Simulation summary

We ran r²SCAN on Cr3Ir5 (space group Amm2) and found that its bulk modulus is 261 GPa.

We ran r²SCAN on Ir2 Si2 Sm1 (space group I4/mmm, #139) and found that its volume is 16.8 Å³/atom.

We ran HSE06 on α-GaPO4 (space group P3121) and found that its net magnetic moment is 0.00 μB/atom.

When Al4 Mn13 O28 Sb2 Si2 (space group C2/m, #12) is calculated with r2SCAN+U, the volume is 11.7 Å³/atom. Experimentally, it has a volume of 11.74 Å³/atom (diffraction).